Computed values

With hybrid DFT (HSE06), we obtain for Ba3CoO4 (C2/c) a theoretical E_gap of 3.40 eV.

Calculations on half-Heusler LiMgP (F-43m) with hybrid DFT (HSE06) yield a theoretical E_gap of 2.16 eV. Measurements on it find a band gap of 2.3 eV (cubic MgAgAs type (C1b, half-Heusler), powder, 300 K, UV-Vis diffuse reflectance).

With hybrid DFT (HSE06), we obtain for MgNi2O4 (Cm) a theoretical E_gap of 1.44 eV.

Calculations on tetragonal strontium hafnium oxide (I4/mcm) with hybrid DFT (HSE06) yield a theoretical E_gap of 5.72 eV. Experiment gives SrHfO3 (cubic perovskite, Pm-3m) a band gap of 6.1 eV.

Calculations on CsTbCdTe3 (Cmcm) with hybrid DFT (HSE06) (remark: 4f levels left out) yield a theoretical E_gap of 2.18 eV.

With hybrid DFT (HSE06), we obtain for CuMo2O7 (P2/c) a theoretical E_gap of 3.55 eV.

With hybrid DFT (HSE06), we obtain for NdTa3O9 (P21/m) (remark: 4f levels left out) a theoretical E_gap of 4.81 eV.

Calculations on LaAl2B28 (P1) with hybrid DFT (HSE06) yield a theoretical E_gap of 0.27 eV.

Calculations on FrBiSe2 (R-3m) with hybrid DFT (HSE06) yield a theoretical E_gap of 1.56 eV.

With hybrid DFT (HSE06), we obtain for Cs2VO(P2O7) (Pnma) a theoretical E_gap of 4.40 eV.

Calculations on Dy3InS6 (Pnnm) with hybrid DFT (HSE06) (remark: 4f levels left out) yield a theoretical E_gap of 1.79 eV.

With hybrid DFT (HSE06), we obtain for C30H22N4O8 (P-1) a theoretical E_gap of 3.56 eV.

With hybrid DFT (HSE06), we obtain for CsP7 (Pbcm) a theoretical E_gap of 1.90 eV.

With DFT (r2SCAN), we obtain for Ni2AuAl3 (P4/mmm) a theoretical E_gap of 0.00 eV.

Calculations on K2Zn2Be2Si3O11 (Imma) with hybrid DFT (HSE06) yield a theoretical E_gap of 5.53 eV.

Calculations on Fr3AmF8 (I4/mmm) with DFT (r2SCAN) yield a theoretical E_gap of 0.93 eV.

With hybrid DFT (HSE06), we obtain for RbCoMnCl6 (P1) a theoretical E_gap of 1.81 eV.

Calculations on RbK2Cu2Cl7 (I4/mmm) with hybrid DFT (HSE06) yield a theoretical E_gap of 0.23 eV.

With hybrid DFT (HSE06), we obtain for AgCuRhO4 (Imma) a theoretical E_gap of 0.00 eV.

Calculations on KNa4GeAs3 (Pnma) with hybrid DFT (HSE06) yield a theoretical E_gap of 1.09 eV.

Calculations on Cs2USCl5 (I4mm) with r2SCAN+U yield a theoretical E_gap of 1.97 eV.

With DFT (r2SCAN), we obtain for Y12Pd5In (Immm) a theoretical E_gap of 0.00 eV.

With hybrid DFT (HSE06), we obtain for Na4Sc3PaTe8 (R-3m) a theoretical E_gap of 0.00 eV.

Calculations on zinc tin diarsenide (R3m) with hybrid DFT (HSE06) yield a theoretical E_gap of 0.00 eV. In the lab, ZnSnAs2 (I-42d) shows a band gap of 0.7 eV.